First-principles data

| Compound | Space group | expt. | Method | Volume [Å³/atom] |
|---|---|---|---|---|
| CsPH2 | Cmcm | - | DFT (r2SCAN) | 23 |
| CaY2O4 | Cmc21 | - | DFT (r2SCAN) | 14 |
| Sr₂FeInO₅ | Ima2 | - | DFT (r2SCAN) | 14 |
| 3R-CaSi₂ | - | CaSi2 (P-3m1): volume 22.25 Å³/atom (diffraction) | r²SCAN+rVV10 | 22 |
| Sr₁₄(O₂)₁₅ | P1̄ | - | DFT (r2SCAN) | 15 |
| KTlAg₂Se₂ | P2₁/m | - | r²SCAN+rVV10 | 24 |
| K₂LaClF₄ | P4/mmm | - | DFT (r2SCAN) | 20 |
| RbAsO₂ | Pbcm | volume 19.13 Å³/atom (diffraction) | DFT-PBE | 22 |